Calculated properties

| compound | space group | system | functional | remark | result | measured |
|---|---|---|---|---|---|---|
| Ir self-diffusion along the coincidence interface of Ir(111) with bcc Ta(110) | - | 6:5 surface unit cells, twist angle 19.5°, in-plane strain in Ta of 0.8% and -1.3% | r²SCAN | this method missed its lab check; an idealized interface; metastable, as the host can rebuild around the defect | vacancy migration barrier along [1̄01] (Ir vacancy) 1.46 eV; vacancy migration barrier along [12̄1] (Ir vacancy) 1.54 eV | - |
| corundum (Al₂O₃) | - | Mn interstitial, q = +3, S = 2/2, without phonon–carrier scattering, n_def = 1×10²⁰ cm⁻³ | HSE06 (partly with r2SCAN force constants) + T-matrix and Boltzmann transport | the same calculation in r2SCAN missed its lab check on dopants that give free carriers; the defect's scattering is probably a little low; leaves out scattering by the defect's spin or reorientation | avg. phonon-defect scattering rate (ΔIFC only, f = 2 THz) 2.3 ns⁻¹; avg. phonon-defect scattering rate (ΔIFC only, f = 3 THz) 12 ns⁻¹; avg. phonon-defect scattering rate (ΔIFC only, f = 4 THz) 39 ns⁻¹; avg. phonon-defect scattering rate (ΔIFC only, f = 6 THz) 230 ns⁻¹; avg. phonon-defect scattering rate (ΔIFC only, f = 8 THz) 230 ns⁻¹; avg. phonon-defect scattering rate (ΔIFC only, f = 12 THz) 240 ns⁻¹ | - |
| Si | - | Ni on a lattice site, net charge: -1, unpaired electrons: 1 | r²SCAN | rough, as its electronic state depends on the k-points | d(Ni–Si) for the 2 closest Si atoms 2.22 Å; distance from Ni to each of its 3rd to 4th closest Si neighbors 2.24 Å | - |
| gaseous IrCp(OH2) | - | name: aqua(cyclopentadienyl)iridium | binary-encounter-Bethe (BEB) theory on Hartree-Fock orbitals with an ωB97M-V threshold | not checked against measurements; a ground state's spin is unsure | Maxwell-averaged electron ionisation rate coefficient ⟨σv⟩ at Te = 2 eV 2.3e-15 m³/s; Maxwell-averaged electron ionisation rate coefficient ⟨σv⟩ at Te = 3 eV 1e-14 m³/s | - |
| monoclinic HfO2(001) between TaN(001) electrodes | - | N atom (bonded to 3 Ta at 2.06 to 2.68 Å and 2 Hf at 2.10 to 2.15 Å; 0.8 Å from the defect's centre; 1.5 Å into the monoclinic HfO2(001) from the electrode's outer plane) at an O vacancy (1.9 Å into the monoclinic HfO2(001) from the electrode's outer plane) in a stack | LAK ΔSCF on r2SCAN geometries | atoms' shifts narrowly missed their lab check; one small model of the interface; the stack has a lower, rebuilt form; atoms move off their sites | N 1s core-level shift relative to the same atom in the defect-free structure -0.85 eV | - |
| (101) surface of α-cristobalite SiO₂ with 4.9 Q³ silanols/nm² | - | band of the C-C stretch of CH bonded to two C and Hf (the lower in wavenumber of 2 such; 2 modes per cell) at the reacting site before the step O-Hf(C5H5)2Cl* + H2O → O-Hf(C5H5)2(OH)* + HCl (earlier: HfCp2Cl2 binds at O-H and loses Cl as HCl), 1.6 nm² per periodic cell | GGA-PBEsol | not checked against measurements | infrared intensity per cell for polarization perpendicular to the surface 1.5 km/mol | - |
| SiH₃Cl* → SiH₂Cl* + H* on O-precovered, Si-terminated Mo₃Si(110) (17.0 O/nm²) | - | slab cell with a surface area of 1.35 nm² | rev-vdW-DF2 | this method missed its lab check on clean surfaces' barriers; the layer has a lower arrangement that the search missed; the surface itself rearranges; counts from the reactant's rearranged layer; the top may be too high, as its layer is in a higher form than the reactant's; the search may have missed a lower arrangement of the layer; may include a further rebuilding of the surface; only an estimate, as no saddle converged | ETS − E(gas-phase reactant) 3.94 eV | - |
| ZnO (P63mc) at a doping level of 2.6×10²¹ cm⁻³ (6.25% substitution of Zn by Mo) | - | periodic neutral doping, host r2SCAN lattice, single mirror plane at the site, without spin-orbit coupling | r²SCAN | not checked against measurements; another form is close in energy, and other methods may prefer it | total magnetic moment per dopant 2.94 Bohr magnetons; local magnetic moment of Mo 2.32 Bohr magnetons; magnetization on the sites adjacent to Mo 0.20 Bohr magnetons | - |
| C | Fd3̄m | Tc on a lattice site, charge: 0 e, spin state: S = 1/2, approximate point group: -42m (D2d) | DD-PBE0 on HSE06 geometries | - | summed spin population Σρ(C) 0.23 electrons; summed spin population Σρ(Tc) 0.77 electrons | - |
| cubic Y₂O₃ | Ia3̄ | pair made of an O monovacancy and N substituting for O, 0 charge state, S = 1/2, symmetry close to C1 | r2SCAN on HSE06 geometries | - | summed spin population Σρ(N) 0.03 electrons; summed spin population Σρ(O) 0.24 electrons; summed spin population Σρ(Y) 0.73 electrons | - |
| amorphous multicomponent oxide with In, Ga and Zn cations in a mole ratio of 1:4:1 | - | Zn atom (bonded to 4 O; 2.70 Å from the defect) at interstitial H (charge -1; as a hydroxyl; nearest metals Zn at 2.7 Å, In at 2.7 Å, In at 3.1 Å, Zn at 3.2 Å and Ga at 3.3 Å) | r²SCAN | such values missed their lab check; a learned potential made the glass; metals trap two of the electrons, and in HSE06 such forms are almost never as stable as charge +1 | zinc-67 quadrupolar coupling C_Q -21.7 MHz; quadrupolar asymmetry 0.88 | - |
| ZrCp adsorbed on Al-terminated D023-ZrAl3(110) | - | - | rev-vdW-DF2 | this method missed its lab check | energy of formation from Zr(s), CH₄(g) and H₂(g) 3.45 eV | - |
| adsorbate-free Cu(111) | - | F atom (bonded to Nb; F-Nb 1.84 Å) of intact adsorbed NbF5, θ = 1.14 nm⁻² | RPBE ΔSCF on r2SCAN+rVV10 geometries | its lab check passed, but had no case like this; a charge-transfer final state, so the main line may lie higher | F 1s binding energy (referenced to the Fermi level, calibrated to one measured line) 685.38 eV | - |
| Al₂SiO₅ glass | - | reaction Si-O + HCl → Si-Cl + H-O of one molecule with one Si-O bond, one representative 1.59 Å Si–O bond in a 143° Si–O–Al linkage, with 4 O ligands on the attacked Si and 1 Si and 1 Al on the leaving O | r2SCAN+rVV10 | this method missed its lab check on reaction energies; a learned potential made the glass; the search is unsure in glasses with a metal; the molecule splits at another bond first | net reaction energy E_rxn (reference: molecule in vacuum and empty glass matrix, negative values favorable) 1.39 eV | - |
| AlN | - | Hg substituting for Al, charge +1, spin 1, about Cs symmetry, nucleus: N with 3 Al at 1.85 to 1.90 Å and 1 Hg at 2.11 Å, 3.52 Å from the atom with the most spin, mean of 2 alike | r2SCAN on HSE06 geometries | in a test radical the isotropic part was over 25% off the all-electron value | ¹⁴N Fermi contact hyperfine constant 3.72 MHz; axial part b of the ¹⁴N hyperfine interaction (A∥ = a_iso + 2b) 3.71 MHz | - |
| non-crystalline In-Ga oxide of metal composition In:Ga = 3:1 | - | O atom (bonded to 4 In; 3.95 Å from the defect) at an O vacancy holding two H (charge +2; as one H on metal and a hydroxyl; the missing O was bonded to 2 In and 2 Ga; nearest metals Ga at 1.8 Å, In at 2.4 Å, Ga at 2.4 Å, In at 2.4 Å and Ga at 3.4 Å) | HSE06 on r2SCAN geometries | such values missed their lab check; a learned potential made the glass | ¹⁷O quadrupole coupling C_Q (eQV_zz/h) -2.45 MHz | - |
| a single Mn adatom on Al(111) under 1.5% of biaxial tension | - | - | GGA-PBEsol | not checked against measurements | minimum activation energy for surface diffusion by hopping 0.050 eV | - |
| the reaction Si2H6* → SiH3SiH2* + H* on Ni-terminated δ-Ni2Si(100) (axes b < a < c) precovered with 5.7 CO per nm² | - | 1.05 nm² cell | r2SCAN+rVV10//rev-vdW-DF2 | the same calculation in rev-vdW-DF2 missed its lab check on clean surfaces' barriers; the layer rearranges into a higher form than its reference, and a lower one may exist | reverse activation barrier from the separately adsorbed products 0.44 eV | - |
| reaction TiO(CH3CH(CH3)O)* → Ti(CH3CH(CH3)O)* + O* on N/Ti-terminated TiN(100) | - | - | harmonic transition-state theory on optB88-vdW//rev-vdW-DF2 | the same calculation in rev-vdW-DF2 missed its lab check on barriers | 200 °C forward rate constant, log10(k/s⁻¹) -15.4; 300 °C forward rate constant, log10(k/s⁻¹) -10.4; 400 °C forward rate constant, log10(k/s⁻¹) -6.9; log10 kb (s⁻¹ per site, unit coverages) at 300 °C 9.9 | - |
| aqueous-phase scission of the tungsten–oxygen bond in WO₂(OH)-OWO₂OH (a molecular model for WO₃) by H₃PO₄ | - | plus 6 explicit H2O, etchant conc. 1 M, route beginning with attachment of the incoming group to the metal | r2SCAN-D4/SMD//B3LYP-D4 | this method missed its lab check; the vibrations don't confirm a saddle; the metal has fewer neighbors than in many solids, so may react far more easily than its film; the metal may hold too few waters; ωB97M-V's barriers on metals are below measured ones; forms with a further bridge, which can be much lower, were left out | maximum Gibbs energy rise from the reactants or any minimum to a later transition state at 25 °C 39.1 kJ/mol; common logarithm of the transition-state theory (TST) rate per bond per second in 1 molar etchant at 25 °C 5.9 | - |
| surface reaction CHCN(a) → CH(a) + CN(a) on NiSi(010) terminated by both Ni and Si atoms (cell with b < a < c) | - | - | harmonic transition-state theory on rev-vdW-DF2 | this method missed its lab check on barriers | 200 °C forward rate constant, log10(k/s⁻¹) 2.6; 300 °C forward rate constant, log10(k/s⁻¹) 4.3; 400 °C forward rate constant, log10(k/s⁻¹) 5.6; log10 kb (s⁻¹ per site, unit coverages) at 300 °C 2.4 | - |
| gas-phase conversion of Nb(CH₃O)Cl₄ to Nb(CH₃O)₂Cl₃ via protonolysis by CH₃OH with release of HCl | - | - | CCSD(T)//ωB97X-D3(BJ) | the same calculation in ωB97M-V missed its lab check on transition metals' reaction enthalpies | 298 K reaction enthalpy -32.3 kJ/mol | - |
| reaction AlCpI* → Al(Cp)* + I* on Al-terminated NiAl(100) | - | - | harmonic transition-state theory on optB88-vdW//rev-vdW-DF2 | the same calculation in rev-vdW-DF2 missed its lab check on barriers; an adsorbate's ring lies on the surface, and has nearly left its metal | 200 °C forward rate constant, log10(k/s⁻¹) 10.8; 300 °C forward rate constant, log10(k/s⁻¹) 11.1; 400 °C forward rate constant, log10(k/s⁻¹) 11.3; log10 kb (s⁻¹ per site, unit coverages) at 300 °C 8.9 | - |
| aqueous cleavage of the Si-N bond of Si(OSi(OH)3)(OH)2-NHSiH3 (a cluster model of nitride with silica on it) by OH⁻ with N(CH3)4⁺ | - | 3 additional explicit water molecules, 1 M preassociated etchant, associative pathway | B3LYP-D4/C-PCM | this method missed its lab check; ωB97M-V's Si-N barriers are far below those from measured etch rates | Gibbs energy change at 25 °C on going from the structure at the foot of the ωB97M-V barrier to the one at its top 68.9 kJ/mol | - |
| monoclinic ZrO₂ | - | pair made of an O monovacancy and Sr substituting for Zr, charge -1, spin 1/2, on the O site with 3 Zr at a mean 2.09 Å, about C1 symmetry, nucleus: O with 4 Zr at 2.10 to 2.28 Å, 5.54 Å from the atom with the most spin | HSE | - | ¹⁷O A-tensor eigenvalue of smallest magnitude -6.40 MHz; principal component of A(¹⁷O) with the second-largest magnitude -6.50 MHz; principal component of A(¹⁷O) with the largest absolute value -10.9 MHz; core correction A1c to the ¹⁷O Fermi-contact hyperfine coupling 0.90 MHz | - |
| bilayer of GaSe-type Ga2SSe (S-Ga-Ga-Se from the bottom) on ZrS2 in AbC AccA stacking | - | site letters run upward, cations lowercase and anions uppercase, layers constrained to equal in-plane lattice constants | rev-vdW-DF2 with spin-orbit coupling | not checked against measurements | valence band maximum with respect to the top-side vacuum level, at 0.14 of the Γ→K distance -5.952 eV; layer 1 contribution to the VBM (layers counted from the bottom) 14 %; layer 2 contribution to the VBM (layers counted from the bottom) 86 %; vacuum-aligned CBM at M (top-side vacuum reference) -5.192 eV; proportion of the conduction-band-edge state localised in layer 1 from the bottom 99 %; proportion of the conduction-band-edge state localised in layer 2 from the bottom 1 % | - |
| H₂O₂* dissociating to OOH* + H* on Ir(111) at 2.5 Me-amd/nm² | - | 1.61 nm² cell, Me-amd: N,N'-dimethylacetamidinate | optB88-vdW//rev-vdW-DF2 | the same calculation in rev-vdW-DF2 missed its lab check on clean surfaces' barriers; it binds differently on the clean surface; the clean surface's cell may differ in width | difference in gas-referenced transition-state energy between the covered and clean surfaces (covered − clean) -0.39 eV | - |
| bare GaN(101̄0) surface | - | band of the antisymmetric Ga-N stretch of N bonded to three Ga and Hf (the 3rd highest in wavenumber of 3 such; one mode per cell) at the reacting site after the step HfCl4 → HfCl3* + Cl*, 1.0 nm² per periodic cell | GGA-PBEsol | the product may have lower forms | average bond length for the stretching mode 1.996 Å | - |
| Ge-doped polar orthorhombic Hf₀.₇₅Zr₀.₂₅O₂ (Pca2₁) with Ge on 3.12% of cation sites | - | mechanically free, single SQS configuration Hf₂₃Zr₈GeO₆₄, uniform polarization flip, spacer layers turn polar and polar layers turn into spacers | GGA-PBEsol | not checked against measurements | relative energy of the reversed state (initial state = 0, dopants not redistributed) -1.1 meV per formula unit; Ps along c (ΔP/2) 50.6 μC/cm2 | - |
| gas-phase conversion of NbCl₅ to Nb(CH₃CH₂O)Cl₄ via protonolysis by CH₃CH₂OH with release of HCl | - | - | r2SCAN-D4//ωB97X-D3(BJ) | the same calculation in ωB97M-V missed its lab check on transition metals' reaction enthalpies | 298 K reaction enthalpy -40.9 kJ/mol | - |
| Pt3Ti | Pm-3m | (111) surface, L12 structure, 15.8 Å slab, relaxed in the 1×1 cell, cut between atomic planes 2.26 Å apart, with Pt and Ti outermost on both sides | r²SCAN | - | work function 5.26 eV | work function 5.02 eV (single crystal, (111) face, ultraviolet photoelectron spectroscopy) |
| gas-phase ligand exchange Rh(EtCp)(chd) + Al(CH3)3 → Rh(CH3)(chd) + Al(EtCp)(CH3)2 | - | chd: 1,3-cyclohexadiene | PBE0-D3(BJ)//ωB97X-D3(BJ) | not checked against measurements | 298 K reaction enthalpy 182.2 kJ/mol | - |